First-principles data

r2SCAN gives RbVBr3 (P63/mmc) (remark: not the ground state) a lattice constant a of 7.454 Å, a lattice constant c of 6.452 Å, a density of 4.024 g/cm³, a mean distance to the nearest neighbour of 2.860 Å and a mean distance from Br to its 2 nearest neighbours of 2.643 Å. In experiments on RbVBr3 (P63/mmc), a = 7.408, c = 6.28 Å (diffraction).

r2SCAN predicts that Pb4MgS5 (R-3m) has a lattice constant a of 4.102 Å, a lattice constant c of 51.10 Å, a density of 6.780 g/cm³ and a mean distance to the nearest neighbour of 2.891 Å.

r2SCAN gives NiAs-type MgSe ((0001) plane strained biaxially by +0.75%) a lattice constant a of 3.870 Å, a lattice constant c of 6.386 Å, a density of 4.141 g/cm³, a mean distance to the nearest neighbour of 2.746 Å, a shortest distance from Mg to its first shell of neighbours of 2.746 Å and a longest distance from Mg to its first shell of neighbours of 2.746 Å. In experiments on unstrained MgSe (rock salt, Fm-3m), the density is 4.21 g/cm³.

r2SCAN predicts that Ga<sub>3</sub>InP<sub>2</sub>As<sub>2</sub> (P3m1) (at 4 GPa) has a lattice constant a of 3.930 Å, a lattice constant c of 13.02 Å, a density of 5.110 g/cm³ and a mean distance to the nearest neighbour of 2.380 Å.